Al12As9SbP2 [Pm], -1.2% biaxial strain in the (010) plane by GGA-PBE → volume 23.1 Å³ per atom
NbHf3O8 [Pm-3m], -1.5% biaxial strain in the (001) plane by GGA-PBEsol → energy relative to the unstrained cell 9.569 meV/atom, mean in-plane stress, positive in tension -9.689 GPa
B2 FeCo by GGA-PBE → volume 11.6 Å³ per atom; vs experimental value: volume 11.66 Å³/atom (diffraction)
TaMo2WTe8 [Pm] by rSCAN → density of states within about 0.4 eV of the Fermi level 0.298 states/eV per atom
MoWO2S2 [P-6m2] by PBE+D3(BJ) → volume 14.3 Å³ per atom
NbTaHfC3 [P3m1], -3% uniaxial strain along [0001], other dimensions held by MACE-MPA-0 (machine-learned potential) → energy relative to the unstrained cell 20.23 meV/atom, uniaxial stress, positive in tension -18.96 GPa
Re2Cu2PAs [P4mm], on the lattice of Cu2Mn2PAs by GGA-PBEsol → magnetic moment 0.09 μB per atom
ordered CuBr0.75Cl0.25 [Pm-3m] by r²SCAN → lowest optical phonon at the zone centre (negative if imaginary) -44.91 cm⁻¹
ordered MoSe0.5Te1.5, freestanding sheet, +1% uniaxial strain in its plane, at right angles to a shortest lattice vector by HSE (remark: doubtful) → ionization energy 5.17 eV
Ga4NP3 [P-4m2] by PET-OMAD-S (machine-learned potential) → volume 17.6 Å³ per atom
AlKTe2 [I4/mcm], +2% biaxial strain in the (001) plane by GW (G0W0@PBE) → theoretical smallest direct gap 2.899 eV
Au4SrP2 [R-3m] by MACE-MPA-0 (machine-learned potential) → formation energy -0.23 eV per atom